crystal  symmetry  case  functional  calculated band gap Eg [eV]  measured
CuAu-ordered Ga₂PAs  -  -  PBE  1.06  GaP0.5As0.5 (alloy, F-43m): band gap = 2.05 eV
monoclinic Fe₂CoNiB₄  Pm  SL with (m, n) = (2, 2)  PBE  0.00  -
orthorhombic MgZnCd₂Te₄  Pmm2  SL with (m, n) = (1, 1)  HSE06@PBE  2.00  -
monoclinic BaSrZrTiO₆  Pm  SL with (m, n) = (1, 1)  r2SCAN  2.90  -
W2HfTiO8  Pmmm  1 + 1 superlattice  PBE  0.00  -
platinum disulphide (PtS₂)  -  2D sheet, 180°-twisted bilayer with S directly above non-interfacial S  HSE06@PBE  1.79  -
Zn2PI  -  sheet, two layers, turned 180°, I over I  PBE+D3(BJ)  0.70  -
ZrAsBr  -  2D sheet, parallel-stacked bilayer, As on top of Br  PBE+D3(BJ)  1.14  -
NbMoSe2S2  Pm  2 + 2 superlattice  optB88-vdW  0.00  -
SnGeSi4  I-4m2  1 + 1 superlattice  PBE0  1.60  -
SnZnSe₂  -  2D sheet, parallel-stacked bilayer, Se on top of Zn  PBE+D3  0.62  -
GeBi2Te4  -  sheet  rev-vdW-DF2  1.01  -
Pb  Fm-3m  -  PBEsol  0.00  band gap = 0 eV (a metal, no gap)
monoclinic PdCoGeSi  Pm  -  r2SCAN  0.00  -
GeBrI  -  sheet, two layers, parallel, I over Ge  HSE06  2.71  -
monoclinic CdHg₂Zn₃S₆  Cm  -  PBE  0.65  -